DFT results

Within GGA-PBE, Ba2CaGa [Cmcm] is found to have an average volume per atom of 43.4 Å3/atom. Au2 Cs1 H4 Rb1 [R3̄m] was studied in r²SCAN, where its average volume per atom equals 26.9 Å3/atom. Cl3 Li1 Mg1 [R3] was studied in r²SCAN+rVV10, where its average volume per atom equals 20.0 Å3/atom. Al2 B1 O12 P3 [C2] was studied in r²SCAN, where its average volume per atom equals 15.4 Å3/atom. Within r²SCAN, Sn1 Sr1 Zn1 [P6₃/mmc] is found to have an average volume per atom of 28.2 Å3/atom. Within r²SCAN+rVV10, H6 Os1 Sr2 [Fm3̄m] is found to have an average volume per atom of 12.1 Å3/atom. Within r²SCAN, K1 O6 Rb1 Ta2 [P4/mmm] is found to have an average volume per atom of 13.0 Å3/atom. Within r²SCAN, H2 Pd2 Pt1 [I4/mmm] is found to have an average volume per atom of 10.3 Å3/atom. Cu1 K2 Rb1 Si4 [Ama2] was studied in r²SCAN, where its average volume per atom equals 29.6 Å3/atom. Within r²SCAN+rVV10, inverse perovskite lithium barium fluoride is found to have an average volume per atom of 12.4 Å3/atom. Ag2BeSiTe4 [I-4] was studied in r²SCAN, where its average volume per atom equals 28.1 Å3/atom. Within r²SCAN, Ag1 Na3 O6 Sn2 [C2/m] is found to have an average volume per atom of 12.4 Å3/atom. lithium metathiogermanate (Li₂GeS₃) [C2/m] was studied in r²SCAN, where its average volume per atom equals 20.8 Å3/atom. Cu3 Li1 S8 [R3̄] was studied in GGA-PBEsol, where its average volume per atom equals 15.8 Å3/atom. Rb2Bi2O5 [P4/mmm] was studied in r²SCAN, where its average volume per atom equals 18.3 Å3/atom. Ba1 Ga1 Hf1 N3 [Cmcm] was studied in r²SCAN, where its average volume per atom equals 15.2 Å3/atom. V2CoB [Cmcm] was studied in GGA-PBEsol, where its average volume per atom equals 10.3 Å3/atom. Within r²SCAN+rVV10, Hg1 Nb3 Ti1 [I4mm] is found to have an average volume per atom of 18.0 Å3/atom. Ba1 Bi4 Te2 Y2 [P4mm] was studied in rev-vdW-DF2, where its average volume per atom equals 33.0 Å3/atom. Within r²SCAN+U, Co1 F6 Li1 Rb2 [Fm3̄m] is found to have an average volume per atom of 13.6 Å3/atom. Experiment gives KIO2F2 (Pca21) a volume of 17.53 Å³/atom (diffraction). KIO2F2 [Pca21] was studied in r²SCAN, where its average volume per atom equals 17.4 Å3/atom. Within r²SCAN+rVV10, Ba2 F1 In1 O3 [I4mm] is found to have an average volume per atom of 17.0 Å3/atom. Within r²SCAN, H2 Li1 Pd1 [R3̄m] is found to have an average volume per atom of 8.4 Å3/atom. Hf5 N1 Si3 [P6₃/mcm] was studied in r²SCAN+rVV10, where its average volume per atom equals 16.1 Å3/atom.